DFT results

Y5HgTe4 [I4/m, no. 87]
functional: r²SCAN+rVV10
average volume per atom: 29.0 Å3/atom

weberite-type Ba2U2O7
functional: r²SCAN+U
average volume per atom: 17.4 Å3/atom

β-Mg3As2 [P-3m1]
functional: HSE06
average volume per atom: 21.2 Å3/atom
expt.: Mg3As2 (Pn-3m): volume = 22.70 Å³/atom (diffraction)

LaCuOTe [P4/nmm]
functional: r²SCAN+rVV10
average volume per atom: 20.1 Å3/atom

BaAu9Zn3 [C2/m, no. 12]
functional: r²SCAN
average volume per atom: 18.7 Å3/atom

Y2C electride [R-3m]
functional: optB86b-vdW
average volume per atom: 22.5 Å3/atom
expt.: volume = 22.71 Å³/atom (diffraction)

Sr5Sn3 [I4/mcm, no. 140]
functional: PBEsol
average volume per atom: 36.5 Å3/atom
expt.: volume = 36.60 Å³/atom (diffraction)

Zr3O3N2 [Cmcm, no. 63]
functional: HSE06+D3
average volume per atom: 13.9 Å3/atom

HfTa3C4 [Pm-3m, no. 221]
functional: r²SCAN
average volume per atom: 11.4 Å3/atom

Sc3MgN [Pm-3m, no. 221]
functional: r²SCAN
average volume per atom: 18.4 Å3/atom

CaAg2Te2 [P-3m1, no. 164]
functional: r²SCAN
average volume per atom: 27.6 Å3/atom

AlTi2V2N3 [P6_3/mmc, no. 194]
functional: PBEsol
average volume per atom: 10.5 Å3/atom

Cd2ZnTe2Se [Cmc2_1, no. 36]
functional: r²SCAN+rVV10
average volume per atom: 30.1 Å3/atom

Co2NiGe2 [Pmma, no. 51]
functional: revTPSS
average volume per atom: 12.1 Å3/atom

gray As
functional: r²SCAN+D4
average volume per atom: 22.1 Å3/atom
expt.: volume = 21.33 Å³/atom (78 K, diffraction)

As3O3S [R-3]
functional: r²SCAN
average volume per atom: 17.6 Å3/atom

NiVO3 [P-1]
functional: r²SCAN+U
average volume per atom: 9.8 Å3/atom

ilmenite-type MgGeO3 [R-3]
functional: r²SCAN
average volume per atom: 9.7 Å3/atom
expt.: volume = 9.67 Å³/atom (diffraction)

Sc6ReO12 [R-3, no. 148]
functional: r²SCANh
average volume per atom: 11.2 Å3/atom

ThB2C [P6/mmm, no. 191], no spin
functional: r²SCAN
average volume per atom: 12.5 Å3/atom

Li5MoO5 [C2/m, no. 12]
functional: r²SCAN
average volume per atom: 9.4 Å3/atom

Zr2PbC MAX phase
functional: r²SCAN
average volume per atom: 18.7 Å3/atom

Hf6PtAl2 [P-62m]
functional: r²SCAN
average volume per atom: 20.1 Å3/atom

Zr3SiO8 [I-42m, no. 121]
functional: LDA
average volume per atom: 10.4 Å3/atom